Within PET-OMat-S (machine-learned potential), RuCoNi$_{2}$Si$_{8}$ [P4mm] is found to have an elastic stiffness constant C$_{44}$ of 64.13 GPa, a Poisson's ratio (Hill) of 0.364, a longitudinal wave speed c$_{L}$ in a polycrystal of 6.441 km s⁻¹, a transverse elastic wave velocity in the polycrystal of 2.974 km s⁻¹ and a Debye temperature Θ$_{D}$ from the average sound velocity of 417.5 K. Within PBEsol0, ordered MgSe$_{0.8}$Te$_{0.2}$ [I-4m2] is found to have a calculated bandgap energy of 3.31 eV. Within LAK, nickel monosilicide [P6$_{3}$/mmc] is found to have a N(E) within ~0.2 eV of E$_{F}$ of 0.418 states/eV per atom and a mean Fermi velocity ⟨v$_{F}$⟩ of 7.743 10⁵ m/s. Within LDA, MnSnO4 [Cmmm] is found to have a largest atomic spin magnetic moment of 2.663 μ_B. Within PBEsol, Ag$_{6}$AlSb [Pmm2] is found to have a ρ of 9.463 g cm⁻³, an average nearest-neighbor distance ⟨d$_{NN}$⟩ of 2.845 Å, an a-axis length of 4.702 Å, a cell parameter along the b axis of 5.877 Å, a unit-cell edge length c of 5.055 Å and an average Al-site bond length (12 nearest neighbors) of 2.886 Å. Within SevenNet-l3i5 (machine-learned potential), V$_{2}$CoNiSi$_{8}$ [R3m] is found to have a bulk modulus B$_{0}$ of 169 GPa. Within LDA, W$_{2}$MoC$_{2}$Si [Amm2] (under +6.75% shear between [001] and [010]) is found to have a N(E) within ~0.2 eV of E$_{F}$ of 0.426 states/eV per atom, a total energy per atom referenced to zero strain of 7.957 meV atom⁻¹ and a shear component of the stress tensor of 3.591 GPa. ordered Sn$_{0.375}$Si$_{0.625}$ [Cmm2] (at the lattice parameters of Ge$_{3}$Si$_{5}$) was studied in r²SCAN, where its N(E) within ~0.2 eV of E$_{F}$ equals 0.027 states/eV per atom. Nb$_{8}$N$_{5}$ [Cmmm] was studied in PBE, where its N(E) within ~0.4 eV of E$_{F}$ equals 0.540 states/eV per atom. Within r²SCAN+D3(BJ), InBNAs [P-6m2] is found to have an effective mass of electrons of 0.23 mₑ. Within PET-OMAD-S (machine-learned potential), Be5Zn [P6/mmm] is found to have an isotropic shear modulus μ (Hill approximation) of 87.97 GPa, a Hill Young's modulus E$_{H}$ of 206.4 GPa, an elastic stiffness constant C$_{11}$ of 224.1 GPa, an elastic stiffness constant C$_{12}$ of 72.57 GPa, an elastic stiffness constant C$_{13}$ of 18.75 GPa and an elastic stiffness constant C$_{33}$ of 279.1 GPa. Ba$_{2}$PbSnO$_{6}$ [P4/mmm] was studied in PBE (remark: doubtful), where its N(E) within ~0.2 eV of E$_{F}$ equals 0.048 states/eV per atom. In$_{3}$GaTeSe$_{3}$ [P3m1] (-1% uniaxial strain parallel to [0001]) was studied in PET-MAD-S 1.6+D3(BJ) (machine-learned potential), where its cell volume per atom equals 29.4 A^3/atom. Within PBE0@PBE, a sheet of As2Se3 (-1.2% uniaxial strain in its plane, at right angles to a shortest lattice vector) is found to have a CBM depth below vacuum of 4.05 eV. In the lab, unstrained TiSb (P63/mmc) shows a volume of 22.91 Å³/atom (diffraction). NiAs-type TiSb [P63/mmc] (+1% uniaxial strain along [0001]) was studied in PET-OMat-S (machine-learned potential), where its cell volume per atom equals 22.4 A^3/atom. Within PBE, Y$_{2}$ZrN$_{2}$S$_{2}$ [P-6m2] is found to have an effective mass of electrons of 0.67 mₑ.